First-principles data

| Formula | Symmetry | Method | Result | measured |
|---|---|---|---|---|
| Tl2SnS3 | #12 | rVV10 | a-axis lattice constant 23.039 Å; unit-cell parameter b 3.935 Å; unit-cell parameter c 7.468 Å; lattice parameter β 93.85 degrees | - |
| OsAl2 | #139 | RPBE | a-axis lattice constant 3.199 Å; unit-cell parameter c 8.387 Å | a = 3.162, c = 8.302 Å (MoSi2 type) |
| Cd4As2I3 | Pa-3 | RPBE | a-axis lattice constant 13.576 Å | a = 12.993 Å (diffraction) |
| Eu2ZnGe2OS6 | P-421m | optB88-vdW | a-axis lattice constant 9.384 Å; unit-cell parameter c 6.138 Å | a = 9.397, c = 6.159 Å (powder XRD) |